Simulation summary

Q: What does LDA give for S2SeTe3Zn6 in P1, triclinic (remark: doubtful: it includes the strain energy of another functional's geometry)?
A: The heat of formation is -0.6 eV/atom.

Task: estimate the r2SCAN result for Si6CSn4Ge in P1.
Answer: heat of formation 0.3 eV/atom

When NiB (Cmcm) is measured, the formation enthalpy is -46 kJ/mol (quoted from thermochemical reference data).
Task: estimate the WC result for nickel boride (NiB) in Pnma, orthorhombic (remark: doubtful: it includes the strain energy of another functional's geometry).
Answer: heat of formation -0.3 eV/atom

Task: estimate the PBEsol result for ScZrZn4Ga2 intermetallic in P-6m2, hexagonal.
Answer: heat of formation -0.3 eV/atom

Task: estimate the MS1 result for Sr2TeI2 in P-3m1 (remark: doubtful: it includes the strain energy of another functional's geometry).
Answer: heat of formation -1.9 eV/atom

Q: What does rVV10 give for Cu3Co intermetallic in Pmmm, orthorhombic?
A: The heat of formation is 0.1 eV/atom.

Task: estimate the r2SCAN result for AsCaP3Pd2 in Imm2, orthorhombic.
Answer: heat of formation -0.6 eV/atom

Q: What does HSE06 give for Ge5Si2Sn in Pmm2, orthorhombic?
A: The heat of formation is 0.0 eV/atom.

Task: estimate the r2SCAN result for sodium silver bromide (Na2Ag3Br5) in C2/m, monoclinic.
Answer: heat of formation -1.1 eV/atom

Q: What does r2SCAN give for LaLiNaScTe4 in P2/m, monoclinic?
A: The heat of formation is -1.5 eV/atom.

Task: estimate the RPA@r2SCAN result for NbPt2 intermetallic in I4/mmm, tetragonal.
Answer: heat of formation -0.7 eV/atom

Q: What does PET-OMat-S (machine-learned potential) give for Li5PS in P4/mmm, tetragonal?
A: The heat of formation is -1.0 eV/atom.